Simulation summary

ordered AlP₀.₂As₀.₈ (R3m, No. 160) by PBEsol → average volume per atom 22.4 A^3/atom
GdLa3AsP7 (Cc) by PBE+U → average volume per atom 22.8 A^3/atom
In₂AlP₂As (P3m1, No. 156) by GFN1-xTB (tight binding) → average volume per atom 24.6 A^3/atom
CsAgO (I4/mmm), started as I-4m2 by SevenNet-l3i5 (machine-learned potential) → average volume per atom 28.7 A^3/atom; vs lab value: volume 26.96 Å³/atom (diffraction)
Fe₃TeO₆ (R3, No. 146), uniaxially strained by -0.75% along [0001] by PBE → average volume per atom 11.3 A^3/atom
C (Fd-3m), +1.5% biaxial strain in the (111) plane by PBE → average volume per atom 5.9 A^3/atom; vs lab value: unstrained C (Fd-3m): volume 5.67 Å³/atom (313 K, diffraction)
CoNi₂Cu₂ (R-3m, No. 166) by PET-OMat-S (machine-learned potential) → average volume per atom 11.2 A^3/atom
Cr₃Hf₂ZrN₆ (Amm2, No. 38), under 4 GPa pressure by PBEsol → average volume per atom 10.1 A^3/atom